| Formula | Space group | Method | Remark | Result | experiment |
|---|---|---|---|---|---|
| Ga2O3, doped with 10^15 cm⁻³ Mg, grown at 850 °C with anion share 1 | - | r2SCAN | - | acceptor level above the valence band maximum 0.385 eV | - |
| SnLi2S3 | C2/c, no. 15 | HSE06+D3 | - | calculated energy band gap 2.31 eV | band gap 2.38 eV |
| PbCuBS3 | P213 | r2SCAN+rVV10, averaged at 300 K | - | avg. mh* 2.49 m_e | - |
| Ge with 35% Si, doped with 10^20.12 cm⁻³ Ga and 10^20 cm⁻³ Sn, grown at 750 °C | - | HSE (25% exact exchange in Si, 33% in Ge) defect energies in mass action | an upper limit | log10 of the compensating charge density in cm⁻³ 12 | - |